{"compound": "Cu₃ScAl₂O₆", "space_group": "No. 12", "method": "HSEsol", "calculated band gap [eV]": 3.52}
{"compound": "L21 YAg₂In", "method": "PBEsol", "volume [Å³ per atom]": 20.3, "measured": "volume 20.66 Å³/atom (diffraction)"}
{"compound": "BaMgZnGa₂", "space_group": "No. 119", "system": "+2% uniaxial strain along [110], other dimensions held", "method": "r²SCAN+D3(BJ)", "density of states within about 0.2 eV of the Fermi level [states/eV per atom]": 0.416, "energy relative to the unstrained cell [meV/atom]": 2.524, "uniaxial stress, positive in tension [GPa]": 1.685}
{"compound": "CaBi₂S₂O₂", "space_group": "No. 8", "method": "HSE06", "calculated band gap [eV]": 1.69}
{"compound": "Sr₄CdHgAs₄", "space_group": "No. 8", "system": "-1% biaxial strain in the (001) plane", "method": "PBEsol", "lowest optical phonon at the zone centre (negative if imaginary) [cm⁻¹]": 51.67}
{"compound": "ZnY₂O₄", "space_group": "No. 63", "method": "HSE06", "calculated smallest direct gap [eV]": 4.431}
{"compound": "Fe₂CrCSn", "space_group": "No. 123", "system": "-1.5% uniaxial strain along [001]", "method": "HSE06", "density of states within about 0.2 eV of the Fermi level [states/eV per atom]": 0.354, "spin polarisation near the Fermi level [%]": -15.44, "largest spin moment on one atom [μB]": 3.154}
{"compound": "NaCuHgSnSSe₃", "space_group": "No. 1", "method": "SevenNet-0 (machine-learned potential)", "volume [Å³ per atom]": 27.5}
{"compound": "YW₅", "space_group": "No. 10", "method": "r²SCAN", "density of states within about 0.4 eV of the Fermi level [states/eV per atom]": 0.622, "highest zone-centre vibration of the computed cell [cm⁻¹]": 256.3}
{"compound": "LuTi₂AlGa₃", "space_group": "No. 42", "method": "r²SCAN", "density [g/cm³]": 6.962, "mean distance to the nearest neighbour [Å]": 2.677, "lattice constant a [Å]": 5.417, "lattice constant b [Å]": 9.480, "lattice constant c [Å]": 9.417, "mean distance from Ga to its 9 nearest neighbours [Å]": 2.774}
{"compound": "Au₂CuSiTe₄", "space_group": "No. 82", "method": "PET-OMat-S (machine-learned potential)", "energy of formation [eV per atom]": -0.08}
{"compound": "CsRbAuF₆", "space_group": "No. 8", "method": "PET-MAD-S 1.6 (machine-learned potential)", "lowest optical phonon at the zone centre (negative if imaginary) [cm⁻¹]": 65.80}